DFT results

Q: What does HLE17 give for Mn2UGe2 (I4/mmm, #139) ((001)-plane biaxial strain: +3.6%, cell clamped out of plane) (remark: doubtful)?
A: The net moment is 0.83 μB per atom.
Measurements on unstrained Mn2UGe2 (I4/mmm) find a saturation moment per atom of 1.23 μB (single crystal, pulsed-field magnetisation along the easy c axis).

Q: What does r2SCAN give for FeZr3Se6 (R-3, #148)?
A: The net moment is 0.32 μB per atom.

Task: estimate the PBEsol result for Co3Fe2Mn5 (P4/mmm, #123) (ε_biax = -1% in the (100) plane).
Answer: net moment 1.78 μB per atom

Task: estimate the optB88-vdW result for NiCo3 (P63/mmc, #194).
Answer: net moment 1.34 μB per atom